Simulation summary

- trigonal SnGe₃S₇Se in No. 156: PBE+D3(BJ) volume per atom 20.4 Å^3/atom
- monoclinic Ge₂SSe in No. 11: DFT (LDA) volume per atom 20.1 Å^3/atom
- monoclinic NaLi₂Bi₃S₆ in No. 12: optB88-vdW volume per atom 22.9 Å^3/atom
- CsAgF3 perovskite in I4/mcm: PET-MAD-S 1.6 (machine-learned potential) (remark: doubtful) volume per atom 17.3 Å^3/atom [observed: volume 17.94 Å³/atom (diffraction)]
- hexagonal TaPbSe₂ in No. 187: SevenNet-0 (machine-learned potential) volume per atom 24.9 Å^3/atom [observed: volume 23.96 Å³/atom (diffraction)]
- hexagonal Sn₂SbBr in No. 187: DFT-PBEsol volume per atom 30.8 Å^3/atom
- PdNiSi2 in P21/m: DFT-PBEsol volume per atom 13.2 Å^3/atom
- rhombohedral Hf₅GeN₈ in No. 166: DFT-PBE volume per atom 13.0 Å^3/atom
- Ga2AlP2As in P3m1: DFT-PBE volume per atom 22.0 Å^3/atom
- rhombohedral In₂PAs in No. 166: DFT-r2SCAN volume per atom 21.9 Å^3/atom
- monoclinic InGa₂Al₂As₅ in No. 8: DFT-PBE volume per atom 24.8 Å^3/atom
- orthorhombic Mg₃ZnS₃Te in No. 38: DFT-PBE volume per atom 24.7 Å^3/atom
- body-centered cubic Nb: DFT-PBE volume per atom 18.1 Å^3/atom [observed: volume 17.98 Å³/atom (diffraction)]
- trigonal HgZnO₂ in No. 156: PET-OMAD-S (machine-learned potential) volume per atom 14.1 Å^3/atom
- trigonal WTiN₂ in No. 164: DFT-PBE volume per atom 9.9 Å^3/atom
- monoclinic Sb₄Se₃Te₃ in No. 12: rev-vdW-DF2 volume per atom 29.9 Å^3/atom